According to r²SCAN+rVV10, a (001)-oriented surface of tetragonal Th3N2S2F2 (space group I-4m2) has an IE (semilocal DFT) of 6.47 eV and an electron affinity at the semilocal level of 4.90 eV. According to RPBE, Os3Pd/Os(0001) (ε = −1.5%, T = 25 °C, p = 1 Pa) (remark: counted from water less hydrogen) has an energy of O* of -0.25 eV. According to r²SCAN+rVV10, tetragonal CaPd2Ge2 (space group I4/mmm) has an E_form of -0.73 eV per atom. At the r2SCAN level, Pb8Zn3F22 (space group P-1) shows a magnetization M of 0.00 Bohr magnetons per atom. According to HSE (25% exact exchange in Si, 33% in Ge) defect energies with mass action, Ge with 43% Si, doped with 10^19.62 cm⁻³ Ga, grown at 500 °C (remark: an upper limit) has a log10 of the compensating charge density in e/cm³ of 12. At the r²SCAN+rVV10 level, a (11-20)-oriented surface of hexagonal Ba3MgSe2S3 (space group P6_3/mcm) shows a work function φ of 2.47 eV. According to r2SCAN, trigonal Pt2GeTe (space group P3m1) has an E_form of -0.30 eV per atom. According to HSE06, orthorhombic ThN2H2 (space group Pnma) has a theoretical smallest valence-to-conduction band separation at the same k-point of 4.01 eV. At the HSE06+D3 level, orthorhombic LiSrBi (space group Pnma) shows an average volume per atom of 26.6 Å³/atom. At the r2SCAN level, the (110) surface of PtGa (space group Pm-3m) shows a work function φ of 4.82 eV. At the PET-MAD, on a structure that it relaxed and DFT didn't level, a (012)-oriented surface of orthorhombic HfNiP (space group Pnma) shows a MLIP adsorption energy E_ads of N at the MLIP-relaxed geometry of -1.98 eV. According to r2SCAN, Sc2HCl (space group P3m1) has an E_form of -1.05 eV per atom. According to effective-mass theory with HSE06 parameters and dopant level, in ionisation statistics, Si with 6×10¹⁴ cm⁻³ As at +0.1% strain has an impurity freeze-out temperature of 58.6 K. According to r²SCAN+rVV10, rhombohedral KYS2 (space group R-3m) has an average volume per atom of 25.5 Å³/atom. In experiments on KYS2 (R-3m), the volume is 25.54 Å³/atom (293 K, diffraction). At the r2SCAN level, rhombohedral lanthanum oxyfluoride shows a theoretical smallest valence-to-conduction band separation at the same k-point of 4.67 eV. At the r²SCAN+rVV10 level, rhombohedral Cs3Ho2Cl9 (space group R-3c) (remark: 4f moments left out) shows a magnetization M of 0.00 Bohr magnetons per atom.